Relaxed structures from a DFT study of Se on F's site in YOF (R-3m)

They can include metastable forms and reference structures, such as a clean host or a free molecule. Learned potentials proposed many of the starting structures, and made any amorphous part.

A periodic cell (F21O22SeY22, charge -1), relaxed in r2SCAN with forces of up to 0.42 eV/Å left:
66
Lattice="7.5924 -6.5752 0 -7.5924 -2.1917 6.2998 -1.8981 -7.6711 -6.2998" pbc="T T T"
F 0.032 -8.799 -5.651
Y 3.768 -13.134 -4.639
Y -1.888 -9.898 -4.624
Y 1.915 -9.876 -4.574
O -1.897 -7.669 -4.241
O 3.824 -10.96 -4.067
O 0.011 -10.968 -4.03
O 1.846 -7.709 -3.986
O -1.872 -9.862 -2.379
O 1.956 -9.912 -2.358
O -3.796 -6.567 -2.399
O -0.011 -6.574 -2.371
O 0.037 -13.129 -2.251
O 5.69 -9.839 -2.328
O 3.766 -6.588 -2.205
Y -1.906 -7.676 -2.028
Y 3.822 -10.973 -1.765
Y -5.676 -7.669 -1.759
Y -3.792 -10.908 -1.725
Y 0.029 -10.945 -1.747
Y 1.862 -7.709 -1.719
Y 5.684 -7.693 -1.692
Y -0.032 -4.401 -1.742
F -3.965 -8.843 -0.879
F 0.19 -8.889 -0.84
F -1.904 -5.259 -0.812
F 1.943 -12.061 -0.666
F -5.668 -12.04 -0.672
F -1.887 -11.985 -0.694
F 3.759 -8.812 -0.68
F -7.552 -8.746 -0.671
F 1.844 -5.512 -0.655
F -0.044 -2.223 -0.66
Se -1.891 -7.668 0.551
F -1.871 -14.188 0.66
F -3.788 -10.907 0.714
F 0.007 -10.94 0.711
F -5.656 -7.684 0.717
F 1.872 -7.7 0.732
F 5.631 -7.687 0.669
F -3.777 -4.399 0.735
F -0.022 -4.404 0.731
F 3.781 -4.389 0.685
Y -1.882 -12.013 1.734
Y 3.774 -8.778 1.734
Y -7.564 -8.741 1.674
Y -5.682 -5.491 1.759
Y 1.877 -5.494 1.763
Y -3.848 -8.793 1.873
Y 0.053 -8.804 1.876
Y -1.912 -5.41 1.864
O 1.924 -9.918 2.328
O -7.583 -6.569 2.284
O 3.784 -6.576 2.274
O -1.903 -3.218 2.318
O -1.898 -9.904 2.424
O -3.871 -6.537 2.444
O 0.068 -6.534 2.439
O -3.858 -2.212 3.969
O 0.024 -8.773 4.104
O -5.73 -5.475 4.081
O -1.9 -5.453 4.083
Y -3.828 -6.565 4.619
Y 0.023 -6.543 4.616
Y -5.68 -3.305 4.597
F -1.9 -7.656 5.62

A periodic cell (F21O22SeY22, charge +1), relaxed in r2SCAN with forces of up to 0.15 eV/Å left:
66
Lattice="7.5924 -6.5752 0 -7.5924 -2.1917 6.2998 -1.8981 -7.6711 -6.2998" pbc="T T T"
F 0.026 -8.764 -5.614
Y 3.749 -13.141 -4.622
Y 1.908 -9.864 -4.593
Y -1.898 -9.84 -4.621
O -0.022 -10.986 -4.081
O 3.798 -10.981 -4.059
O -1.901 -7.631 -4.144
O 1.924 -7.679 -4.01
O -0.157 -13.221 -2.404
O 1.909 -9.908 -2.389
O -1.866 -9.825 -2.368
O -3.868 -6.629 -2.382
O 5.669 -9.836 -2.311
O 0.029 -6.621 -2.347
O -5.65 -9.769 -2.176
O 3.785 -6.592 -2.232
Y -1.902 -7.621 -1.962
Y -0.013 -10.975 -1.819
Y 3.768 -10.974 -1.788
Y -5.778 -7.609 -1.769
Y 1.868 -7.741 -1.734
Y 5.679 -7.706 -1.709
Y -0.056 -4.421 -1.734
Y -3.739 -10.831 -1.636
F -1.992 -5.422 -1.006
F 0.167 -9.006 -0.761
F 1.832 -12.074 -0.746
F -5.687 -12.048 -0.675
F -1.85 -11.971 -0.672
F 3.744 -8.796 -0.661
F -7.61 -8.721 -0.662
F 1.824 -5.53 -0.653
F -0.012 -2.206 -0.661
F -3.424 -8.643 -0.499
F -1.921 -14.208 0.619
F -3.799 -10.931 0.695
F -5.621 -7.694 0.656
F 5.646 -7.644 0.653
F -3.813 -4.405 0.655
F -0.169 -4.392 0.732
F 3.756 -4.4 0.662
F 0.065 -11.066 0.775
F 1.825 -7.747 0.783
Se -1.355 -7.338 0.802
Y -1.907 -12.087 1.735
Y -7.538 -8.771 1.697
Y 1.844 -5.473 1.653
Y -3.77 -8.779 1.834
Y 3.775 -8.677 1.75
Y -5.691 -5.571 1.777
Y 0.165 -9.117 1.87
Y -2.124 -5.164 1.944
O -0.209 -6.663 2.144
O -1.877 -9.93 2.334
O -7.601 -6.624 2.303
O 3.717 -6.531 2.251
O 2.08 -9.982 2.399
O -3.838 -6.549 2.401
O -1.941 -3.081 2.367
O 0.06 -8.796 4.046
O -5.737 -5.517 4.075
O -1.891 -5.375 4.093
Y -3.839 -6.587 4.622
Y -0.06 -6.6 4.635
Y -5.628 -3.316 4.653
F -1.915 -7.658 5.584

A periodic cell (F21O22SeY22, charge +3), relaxed in r2SCAN with forces of up to 0.19 eV/Å left:
66
Lattice="7.5924 -6.5752 0 -7.5924 -2.1917 6.2998 -1.8981 -7.6711 -6.2998" pbc="T T T"
F 0.004 -8.736 -5.648
Y 3.782 -13.158 -4.579
Y 1.86 -9.914 -4.552
Y -1.84 -9.752 -4.619
O -1.882 -7.616 -4.053
O -0.014 -10.971 -4.037
O 3.749 -10.986 -3.996
O 1.868 -7.752 -3.989
O -0.128 -13.192 -2.401
O -1.855 -9.829 -2.362
O -5.689 -9.79 -2.269
O -3.825 -6.613 -2.309
O 0.038 -6.581 -2.324
O 5.694 -10.029 -2.199
O 1.837 -9.869 -2.233
Y -0.053 -10.98 -1.772
Y -5.76 -7.63 -1.774
Y -1.883 -7.64 -1.85
Y 0.082 -4.426 -1.781
Y 3.733 -11.019 -1.746
Y -3.762 -10.815 -1.735
Y 5.707 -7.853 -1.73
Y 1.896 -7.674 -1.74
F 0.063 -2.195 -0.781
F 1.874 -12.139 -0.717
F -5.759 -12.038 -0.69
F -7.62 -8.735 -0.712
F 3.764 -8.705 -0.694
F 1.953 -5.514 -0.703
F -1.865 -12.021 -0.64
F -0.214 -8.689 -0.564
F -3.515 -8.693 -0.543
F -1.9 -5.707 -0.547
F -3.868 -11.055 0.623
F 0.132 -11.041 0.635
F 5.719 -7.598 0.582
F -1.874 -14.266 0.664
F -5.59 -7.735 0.722
F 3.733 -4.365 0.679
F -3.825 -4.336 0.652
F 0.026 -4.337 0.652
F 1.786 -7.669 0.756
Y -3.892 -9.072 1.639
Y 0.107 -9.049 1.646
Y -1.9 -4.996 1.605
Y -1.904 -12.212 1.743
Y -7.568 -8.776 1.697
Y 3.758 -8.648 1.718
Y -5.671 -5.539 1.692
Y 1.904 -5.437 1.671
O -0.418 -6.658 2.128
O -3.438 -6.611 2.167
O -1.904 -3.001 2.244
O -1.875 -10.148 2.253
O 1.962 -9.927 2.3
O -7.537 -6.595 2.264
O 3.75 -6.516 2.256
Se -1.93 -7.57 2.81
O -3.728 -8.748 3.89
O -0.054 -8.737 3.906
O -5.588 -5.548 3.921
O -1.881 -5.208 3.968
Y -5.657 -3.281 4.554
Y -3.738 -6.477 4.673
Y -0.059 -6.503 4.666
F -1.92 -7.527 5.705

A periodic cell (F21O22SeY22, atomic moments summing to 0.8 μB), relaxed in r2SCAN with forces of up to 0.47 eV/Å left:
66
Lattice="7.5924 -6.5752 0 -7.5924 -2.1917 6.2998 -1.8981 -7.6711 -6.2998" pbc="T T T"
F 0.02 -8.798 -5.646
Y 3.753 -13.124 -4.643
Y -1.885 -9.903 -4.625
Y 1.902 -9.879 -4.572
O -1.923 -7.672 -4.227
O 3.822 -10.945 -4.071
O 0.004 -10.969 -4.032
O 1.797 -7.716 -3.966
O -1.87 -9.854 -2.368
O 1.949 -9.918 -2.351
O -0.035 -6.585 -2.352
O -3.815 -6.549 -2.403
O 0.019 -13.126 -2.256
O 5.686 -9.807 -2.334
O 3.752 -6.6 -2.212
Y -1.943 -7.668 -2.045
Y 3.81 -10.963 -1.766
Y -5.694 -7.668 -1.77
Y -3.794 -10.9 -1.714
Y 0.024 -10.946 -1.744
Y 1.846 -7.721 -1.699
Y 5.685 -7.662 -1.694
Y -0.035 -4.405 -1.742
F -3.945 -8.801 -0.902
F 0.2 -8.899 -0.79
F -1.918 -5.43 -0.774
F 1.941 -12.065 -0.661
F -5.671 -12.05 -0.671
F -1.896 -11.977 -0.678
F 3.758 -8.814 -0.678
F -7.566 -8.747 -0.67
F 1.834 -5.516 -0.658
F -0.046 -2.227 -0.664
Se -1.89 -7.806 0.607
F 5.634 -7.686 0.645
F -1.887 -14.184 0.656
F -3.819 -10.876 0.719
F 0.023 -10.944 0.737
F -5.681 -7.691 0.722
F 1.897 -7.697 0.739
F -3.752 -4.413 0.725
F -0.048 -4.416 0.718
F 3.776 -4.389 0.677
Y -1.891 -12.016 1.706
Y 3.809 -8.778 1.735
Y -7.607 -8.743 1.68
Y -5.692 -5.494 1.755
Y 1.881 -5.481 1.757
Y -3.981 -8.775 1.9
Y 0.186 -8.787 1.895
Y -1.911 -5.411 1.88
O 1.974 -9.933 2.337
O -1.899 -9.799 2.311
O -7.605 -6.572 2.287
O 3.782 -6.574 2.272
O -1.892 -3.236 2.323
O -3.867 -6.547 2.423
O 0.063 -6.545 2.415
O -3.846 -2.21 3.98
O 0.037 -8.787 4.092
O -5.738 -5.491 4.076
O -1.902 -5.452 4.076
Y -3.834 -6.564 4.617
Y 0.023 -6.542 4.611
Y -5.661 -3.318 4.617
F -1.902 -7.66 5.601

A periodic cell (F21O22SeY22, charge +2, atomic moments summing to 0.8 μB), relaxed in r2SCAN with forces of up to 0.28 eV/Å left:
66
Lattice="7.5924 -6.5752 0 -7.5924 -2.1917 6.2998 -1.8981 -7.6711 -6.2998" pbc="T T T"
F 0.032 -8.771 -5.627
Y 3.764 -13.126 -4.614
Y -1.877 -9.853 -4.626
Y 1.915 -9.872 -4.58
O -1.907 -7.643 -4.156
O 0.015 -10.973 -4.063
O 3.815 -10.968 -4.059
O 1.847 -7.7 -3.969
O -0.182 -13.241 -2.449
O 1.934 -9.917 -2.361
O -1.854 -9.835 -2.361
O -3.828 -6.587 -2.354
O 5.674 -9.796 -2.333
O -0.016 -6.609 -2.301
O -5.635 -9.772 -2.188
O 3.769 -6.599 -2.235
Y -1.922 -7.65 -1.999
Y 0.004 -10.978 -1.811
Y 3.789 -10.956 -1.772
Y -5.76 -7.616 -1.768
Y -3.737 -10.861 -1.661
Y 1.862 -7.74 -1.709
Y 5.69 -7.659 -1.706
Y -0.037 -4.397 -1.737
F -1.927 -5.381 -0.772
F -5.653 -12.059 -0.69
F 1.809 -12.103 -0.744
F -1.849 -11.981 -0.663
F 0.211 -8.986 -0.721
F -7.598 -8.71 -0.657
F 1.831 -5.528 -0.662
F -0.016 -2.211 -0.666
F 3.751 -8.773 -0.645
F -3.499 -8.656 -0.52
F -1.914 -14.202 0.629
F 5.662 -7.632 0.641
F -3.854 -4.399 0.648
F -3.817 -10.915 0.713
F -5.653 -7.708 0.687
F 3.765 -4.397 0.657
F 0.066 -11.051 0.785
F 1.843 -7.702 0.83
Se -1.593 -7.553 0.795
F -0.085 -4.417 0.802
Y 1.913 -5.435 1.638
Y -1.906 -12.068 1.718
Y -7.578 -8.763 1.705
Y 0.27 -9.092 1.837
Y 3.816 -8.667 1.752
Y -5.69 -5.57 1.776
Y -3.931 -8.805 1.859
Y -2.114 -5.173 1.852
O -0.415 -6.811 1.956
O -1.88 -9.813 2.277
O -7.612 -6.615 2.312
O 3.762 -6.513 2.269
O -1.926 -3.107 2.34
O 2.114 -9.983 2.401
O -3.837 -6.56 2.385
O 0.085 -8.768 4.013
O -1.852 -5.393 4.026
O -5.724 -5.512 4.072
Y -3.817 -6.574 4.596
Y -0.049 -6.592 4.665
Y -5.609 -3.309 4.655
F -1.911 -7.649 5.579

A periodic cell (F21O22SeY22, charge +5), relaxed in r2SCAN with forces of up to 0.31 eV/Å left:
66
Lattice="7.5924 -6.5752 0 -7.5924 -2.1917 6.2998 -1.8981 -7.6711 -6.2998" pbc="T T T"
F 0.047 -8.825 -5.671
Y -1.834 -9.779 -4.598
Y 3.806 -13.15 -4.523
Y 1.846 -9.905 -4.523
O -0.023 -10.997 -3.999
O 3.765 -10.95 -4.013
O 1.828 -7.762 -3.954
O -1.866 -7.648 -4.024
O -0.123 -13.245 -2.351
O -5.667 -9.818 -2.259
O -1.893 -9.843 -2.329
O 5.659 -9.792 -2.312
O -3.796 -6.575 -2.286
O 0.021 -6.545 -2.284
O 1.823 -9.874 -2.239
Y -0.059 -10.983 -1.766
Y 3.729 -10.938 -1.791
Y -1.883 -7.653 -1.827
Y 0.011 -4.352 -1.826
Y -3.771 -10.841 -1.738
Y 1.851 -7.691 -1.7
Y 5.696 -7.678 -1.693
Y -5.673 -7.643 -1.741
Y -1.718 -14.305 -1.372
F -5.578 -12.134 -0.788
F -1.889 -5.469 -0.797
F 0.048 -2.164 -0.808
F -2.013 -12.103 -0.724
F 1.825 -12.122 -0.717
F 3.769 -8.684 -0.673
F -7.502 -8.755 -0.574
F -3.658 -8.742 -0.616
F -0.138 -8.715 -0.601
F 1.855 -5.511 -0.608
F 0.004 -11.044 0.65
F 5.726 -7.639 0.642
F -3.868 -4.379 0.611
F 0.048 -4.319 0.645
F -3.845 -11.016 0.663
F -1.869 -14.227 0.806
F -5.594 -7.666 0.806
F 1.826 -7.651 0.808
F 3.732 -4.399 0.768
Y -1.908 -4.989 1.326
Y 0.193 -9.03 1.63
Y -3.979 -9.028 1.654
Y 3.785 -8.657 1.743
Y -5.747 -5.521 1.656
Y 1.923 -5.463 1.75
Y -1.947 -12.054 1.751
Y -7.569 -8.769 1.788
O -3.203 -6.837 1.85
O -0.587 -6.844 1.79
O -1.889 -9.727 2.179
O 1.993 -9.965 2.299
O -7.606 -6.535 2.265
O 3.786 -6.526 2.303
O -1.903 -3.147 2.297
Se -1.867 -7.312 2.9
O -1.848 -5.733 3.741
O 0.081 -8.641 3.942
O -5.569 -5.599 3.9
O -3.834 -8.673 3.954
Y -5.612 -3.321 4.555
Y -3.956 -6.637 4.87
F -1.894 -7.579 5.678

A periodic cell (F21O22SeY22, charge +4, atomic moments summing to 0.8 μB), relaxed in r2SCAN with forces of up to 0.20 eV/Å left:
66
Lattice="7.5924 -6.5752 0 -7.5924 -2.1917 6.2998 -1.8981 -7.6711 -6.2998" pbc="T T T"
F 0.016 -8.752 -5.645
Y -1.834 -9.764 -4.605
Y 3.794 -13.153 -4.55
Y 1.86 -9.904 -4.536
O -0.006 -10.977 -4.024
O 3.761 -10.97 -3.997
O 1.852 -7.749 -3.97
O -1.879 -7.629 -4.033
O -0.136 -13.216 -2.393
O -5.677 -9.813 -2.262
O -1.874 -9.848 -2.347
O -3.814 -6.599 -2.297
O 0.03 -6.571 -2.306
O 1.837 -9.864 -2.23
O 5.681 -9.918 -2.247
Y -0.05 -10.979 -1.774
Y 3.736 -10.991 -1.757
Y -3.766 -10.879 -1.755
Y -1.89 -7.652 -1.834
Y -5.72 -7.645 -1.759
Y 0.05 -4.404 -1.794
Y 5.698 -7.782 -1.694
Y 1.882 -7.674 -1.72
Y -1.864 -14.206 -1.51
F 0.065 -2.184 -0.792
F -5.717 -12.066 -0.705
F 1.854 -12.136 -0.724
F -1.906 -12.04 -0.654
F -7.592 -8.736 -0.667
F 3.768 -8.698 -0.677
F -1.892 -5.592 -0.656
F 1.927 -5.497 -0.671
F -3.586 -8.721 -0.579
F -0.182 -8.705 -0.581
F -3.864 -11.047 0.635
F 0.09 -11.046 0.645
F 5.727 -7.608 0.605
F -3.85 -4.362 0.65
F -1.874 -14.243 0.722
F 3.746 -4.378 0.71
F 0.04 -4.34 0.661
F -5.607 -7.706 0.756
F 1.804 -7.653 0.777
Y -1.906 -5 1.504
Y -3.944 -9.052 1.634
Y 0.162 -9.04 1.63
Y -1.924 -12.143 1.75
Y -7.576 -8.773 1.735
Y 3.771 -8.654 1.732
Y -5.711 -5.535 1.671
Y 1.926 -5.439 1.694
O -0.514 -6.768 1.946
O -3.315 -6.755 1.987
O -1.886 -9.981 2.199
O 1.972 -9.942 2.306
O -7.574 -6.569 2.271
O 3.769 -6.522 2.277
O -1.903 -3.046 2.252
Se -1.895 -7.509 2.848
O -3.761 -8.705 3.924
O -0.022 -8.679 3.917
O -5.569 -5.574 3.899
O -1.878 -5.365 3.883
Y -5.638 -3.29 4.561
Y -3.82 -6.531 4.762
F -1.904 -7.549 5.694

A periodic cell (F21O22SeY22, charge +2, atomic moments summing to 0.8 μB), relaxed in r2SCAN with forces of up to 0.17 eV/Å left:
66
Lattice="7.5924 -6.5752 0 -7.5924 -2.1917 6.2998 -1.8981 -7.6711 -6.2998" pbc="T T T"
F -0.007 -8.773 -5.66
Y 3.738 -13.116 -4.656
Y 1.862 -9.862 -4.623
Y -1.919 -9.83 -4.638
O -0.016 -10.972 -4.077
O 3.778 -10.947 -4.073
O -1.924 -7.617 -4.108
O 1.791 -7.639 -3.985
O -0.123 -13.211 -2.422
O -1.927 -9.856 -2.388
O 1.874 -9.871 -2.385
O 5.69 -9.79 -2.395
O -3.886 -6.574 -2.38
O -5.672 -9.795 -2.262
O -0.122 -6.658 -2.063
Y -2.096 -7.726 -1.93
Y 1.811 -14.202 -1.794
Y -0.038 -11.003 -1.839
Y 3.743 -10.93 -1.825
Y 5.678 -7.648 -1.789
Y -0.027 -4.274 -1.783
Y -3.799 -10.932 -1.727
Y 1.957 -7.749 -1.745
F -5.705 -12.062 -0.752
F 1.821 -12.059 -0.772
F 1.992 -5.416 -0.767
F -2.084 -5.276 -0.761
F 0.002 -2.156 -0.761
F -1.902 -11.992 -0.72
F 0.075 -9.08 -0.654
F 3.803 -8.799 -0.75
F -7.637 -8.749 -0.697
F -3.63 -8.677 -0.567
Se -0.316 -6.754 0.048
F -1.937 -14.203 0.58
F -5.715 -7.69 0.624
F 5.671 -7.655 0.619
F 3.789 -4.356 0.635
F -3.876 -10.942 0.664
F 1.981 -7.783 0.7
F -3.894 -4.358 0.687
F -0.079 -4.231 0.695
F 0.022 -11.106 0.787
Y -7.635 -8.77 1.623
Y 1.916 -5.446 1.628
Y -1.928 -12.064 1.678
Y -3.906 -8.823 1.742
Y 3.787 -8.724 1.727
Y -5.7 -5.546 1.699
Y 0.088 -9.01 1.762
Y -2.067 -5.276 1.753
O -0.179 -6.663 2.051
O -1.925 -9.791 2.165
O -3.751 -6.629 2.199
O 3.754 -6.531 2.228
O 1.958 -9.928 2.327
O -7.62 -6.686 2.317
O -1.948 -3.2 2.296
O -5.694 -5.497 3.946
O -3.819 -8.8 3.975
O 0.016 -8.753 3.961
O -1.89 -5.434 3.955
Y -3.8 -6.586 4.513
Y -0.057 -6.589 4.551
Y -5.661 -3.291 4.559
F -1.931 -7.655 5.541

A periodic cell (F21O22SeY22, charge +1), relaxed in r2SCAN with forces of up to 0.19 eV/Å left:
66
Lattice="7.5924 -6.5752 0 -7.5924 -2.1917 6.2998 -1.8981 -7.6711 -6.2998" pbc="T T T"
F 0.005 -8.791 -5.649
Y 3.783 -13.136 -4.593
Y -1.836 -9.82 -4.598
Y 1.858 -9.94 -4.52
O -1.895 -7.643 -4.118
O 0.019 -10.985 -3.982
O 3.774 -10.956 -3.986
O 1.752 -7.814 -3.915
O 5.712 -9.856 -2.331
O -1.842 -9.837 -2.327
O -3.785 -6.562 -2.336
O -0.016 -6.561 -2.334
O 0.032 -13.139 -2.24
O 1.858 -9.886 -2.176
O 3.722 -6.612 -2.222
Y -1.913 -7.654 -1.941
Y 0.037 -4.386 -1.79
Y -0.018 -10.977 -1.7
Y 3.832 -10.961 -1.712
Y -3.807 -10.918 -1.709
Y -5.675 -7.696 -1.738
Y 5.71 -7.718 -1.696
Y 1.805 -7.704 -1.627
F -3.931 -8.886 -0.859
F -5.699 -12.084 -0.657
F -1.921 -12.021 -0.683
F -7.567 -8.76 -0.672
F 3.801 -8.802 -0.661
F -1.798 -5.226 -0.745
F 0.062 -2.258 -0.749
F 1.972 -12.127 -0.639
F 1.861 -5.478 -0.649
F -0.208 -8.607 -0.535
F 5.717 -7.67 0.642
F -1.901 -14.218 0.68
F -3.838 -11.008 0.713
F 0.026 -10.948 0.667
F 1.885 -7.7 0.719
F 3.809 -4.416 0.657
F 0.079 -4.313 0.742
F -5.636 -7.778 0.784
Se -2.339 -7.44 0.789
F -3.729 -4.387 0.794
Y -1.887 -12.077 1.74
Y -7.583 -8.755 1.689
Y 3.778 -8.758 1.733
Y -5.686 -5.474 1.66
Y 0.002 -8.78 1.846
Y 1.931 -5.49 1.769
Y -1.681 -5.182 1.841
Y -3.96 -9.099 1.917
O -3.545 -6.733 2.059
O 1.873 -9.906 2.285
O -7.56 -6.559 2.253
O 3.812 -6.581 2.294
O -1.857 -3.109 2.341
O -1.912 -9.937 2.357
O 0.08 -6.529 2.371
O -5.524 -5.578 3.889
O -1.909 -5.447 4.015
O -3.861 -2.235 3.971
O 0.015 -8.779 4.064
Y -5.662 -3.341 4.549
Y -3.738 -6.612 4.644
Y 0.036 -6.574 4.605
F -1.881 -7.664 5.6

A periodic cell (F21O22SeY22, charge +1), relaxed in r2SCAN with forces of up to 0.21 eV/Å left:
66
Lattice="7.5924 -6.5752 0 -7.5924 -2.1917 6.2998 -1.8981 -7.6711 -6.2998" pbc="T T T"
F -0.002 -8.778 -5.664
Y 3.776 -13.131 -4.607
Y -1.833 -9.8 -4.6
Y 1.849 -9.944 -4.542
O -1.896 -7.628 -4.105
O 0.01 -10.999 -4.016
O 3.773 -10.936 -4.005
O 1.744 -7.835 -3.921
O 0.017 -6.552 -2.373
O -3.806 -6.547 -2.375
O 0.021 -13.151 -2.266
O -1.806 -9.828 -2.34
O 5.706 -9.842 -2.337
O 1.847 -9.898 -2.179
O 3.714 -6.632 -2.195
Y -1.909 -7.622 -1.935
Y 0.037 -4.372 -1.811
Y -0.022 -10.997 -1.725
Y 3.827 -10.965 -1.727
Y -3.801 -10.909 -1.712
Y -5.67 -7.695 -1.75
Y 5.704 -7.709 -1.696
Y 1.79 -7.713 -1.63
F -3.839 -8.854 -0.97
F -1.774 -5.351 -0.88
F 0.039 -2.23 -0.751
F -5.699 -12.087 -0.666
F -1.922 -12.016 -0.688
F -7.589 -8.755 -0.692
F 3.804 -8.821 -0.653
F 1.849 -5.461 -0.66
F 1.969 -12.139 -0.634
F -0.249 -8.512 -0.514
F 0.014 -10.91 0.631
F 5.719 -7.647 0.636
F -1.911 -14.216 0.665
F -3.846 -10.98 0.689
F -5.64 -7.826 0.749
F 1.889 -7.69 0.7
F 3.802 -4.421 0.654
F 0.039 -4.299 0.704
Se -2.671 -7.251 0.799
F -3.698 -4.385 0.793
Y -1.894 -12.068 1.722
Y -7.579 -8.754 1.675
Y 3.769 -8.753 1.73
Y 1.929 -5.5 1.741
Y -5.704 -5.446 1.667
Y -0.043 -8.754 1.799
Y -1.66 -5.163 1.864
Y -3.971 -9.117 1.954
O -3.728 -6.674 2.224
O -7.568 -6.544 2.224
O -1.922 -9.906 2.323
O 1.847 -9.874 2.265
O 3.803 -6.584 2.28
O 0.049 -6.533 2.322
O -1.853 -3.084 2.344
O -5.574 -5.533 3.913
O -0.01 -8.762 4.036
O -1.896 -5.44 4.016
O -3.863 -2.234 3.98
Y -5.687 -3.317 4.54
Y -3.764 -6.594 4.625
Y 0.027 -6.58 4.591
F -1.898 -7.648 5.581

A periodic cell (F21O22SeY22, atomic moments summing to 0.8 μB), relaxed in r2SCAN with forces of up to 0.33 eV/Å left:
66
Lattice="7.5924 -6.5752 0 -7.5924 -2.1917 6.2998 -1.8981 -7.6711 -6.2998" pbc="T T T"
F 0.024 -8.784 -5.622
Y 3.738 -13.129 -4.649
Y -1.892 -9.872 -4.617
Y 1.902 -9.869 -4.591
O -1.919 -7.643 -4.217
O -0.023 -10.988 -4.055
O 3.81 -10.958 -4.077
O 1.896 -7.691 -4.01
O 1.922 -9.911 -2.396
O -3.87 -6.571 -2.416
O 0.011 -6.632 -2.361
O -0.043 -13.175 -2.309
O -5.699 -9.827 -2.254
O -1.852 -9.809 -2.345
O 5.682 -9.819 -2.316
O 3.769 -6.591 -2.223
Y -1.955 -7.607 -2.035
Y 0.013 -10.96 -1.776
Y 3.787 -10.955 -1.791
Y -5.711 -7.65 -1.753
Y -3.76 -10.849 -1.663
Y 1.861 -7.734 -1.727
Y 5.684 -7.698 -1.701
Y -0.041 -4.416 -1.739
F -1.954 -5.391 -1.045
F -5.68 -12.034 -0.665
F -1.859 -11.967 -0.684
F 1.899 -12.049 -0.687
F 0.284 -9.001 -0.7
F 3.736 -8.814 -0.673
F -7.574 -8.746 -0.663
F -3.793 -8.709 -0.726
F -0.02 -2.223 -0.654
F 1.824 -5.52 -0.65
F -1.888 -14.188 0.634
Se -1.665 -7.526 0.614
F -3.777 -10.904 0.698
F -5.656 -7.668 0.707
F 5.631 -7.678 0.654
F -3.736 -4.41 0.698
F -0.132 -4.412 0.713
F 3.76 -4.393 0.671
F 0.032 -11.017 0.788
F 1.872 -7.706 0.778
Y -1.889 -12.048 1.738
Y -7.554 -8.758 1.685
Y 3.788 -8.732 1.748
Y 1.839 -5.507 1.72
Y -5.684 -5.528 1.772
Y 0.123 -8.962 1.876
Y -3.809 -8.782 1.852
Y -1.999 -5.29 1.949
O -7.591 -6.605 2.309
O -0.059 -6.599 2.342
O 3.75 -6.561 2.263
O 2.015 -9.951 2.361
O -1.892 -9.902 2.376
O -3.843 -6.546 2.426
O -1.905 -3.153 2.367
O 0.051 -8.802 4.084
O -5.727 -5.496 4.078
O -1.902 -5.405 4.122
Y -3.839 -6.579 4.626
Y -0.012 -6.576 4.614
Y -5.647 -3.315 4.628
F -1.904 -7.661 5.595

A periodic cell (F21O22SeY22, charge +1), relaxed in r2SCAN with forces of up to 0.18 eV/Å left:
66
Lattice="7.5924 -6.5752 0 -7.5924 -2.1917 6.2998 -1.8981 -7.6711 -6.2998" pbc="T T T"
F -0.019 -8.776 -5.656
Y 3.735 -13.118 -4.658
Y 1.86 -9.857 -4.635
Y -1.915 -9.817 -4.631
O -0.009 -10.981 -4.079
O 3.779 -10.949 -4.098
O -1.937 -7.609 -4.101
O 1.788 -7.64 -3.992
O -0.103 -13.225 -2.41
O 1.876 -9.863 -2.427
O -1.92 -9.841 -2.377
O 5.691 -9.77 -2.429
O -3.89 -6.567 -2.386
O -5.672 -9.802 -2.262
O -0.134 -6.666 -2.093
Y -0.027 -11.022 -1.858
Y 3.727 -10.908 -1.852
Y -2.089 -7.698 -1.907
Y -5.772 -7.63 -1.788
Y 5.675 -7.65 -1.808
Y -3.797 -10.939 -1.739
Y 1.888 -7.748 -1.705
Y -0.062 -4.33 -1.738
F -5.717 -12.058 -0.751
F 1.829 -12.048 -0.771
F 3.808 -8.816 -0.766
F 1.978 -5.424 -0.762
F -2.14 -5.185 -0.825
F -0.014 -2.147 -0.772
F -1.899 -11.993 -0.734
F 0.183 -9.205 -0.672
F -7.637 -8.762 -0.692
F -3.651 -8.667 -0.573
Se -0.343 -6.773 0.156
F -1.934 -14.203 0.578
F -5.727 -7.679 0.63
F 5.668 -7.653 0.618
F 3.786 -4.365 0.625
F -3.874 -10.939 0.652
F 2.079 -7.776 0.711
F -3.9 -4.357 0.711
F -0.04 -4.155 0.697
F 0.017 -11.131 0.816
Y -7.639 -8.769 1.649
Y 1.898 -5.469 1.619
Y -1.917 -12.059 1.673
Y 0.093 -8.973 1.714
Y -3.911 -8.818 1.747
Y 3.805 -8.738 1.736
Y -5.703 -5.537 1.719
Y -2.03 -5.292 1.708
O -1.928 -9.767 2.144
O -3.747 -6.628 2.196
O -0.145 -6.646 2.167
O 3.764 -6.529 2.242
O 1.955 -9.92 2.329
O -7.624 -6.692 2.331
O -1.925 -3.206 2.295
O -3.839 -8.804 3.979
O 0.009 -8.765 3.961
O -5.708 -5.509 3.957
O -1.908 -5.433 3.961
Y -3.809 -6.587 4.506
Y -0.06 -6.599 4.527
Y -5.686 -3.299 4.55
F -1.933 -7.658 5.534
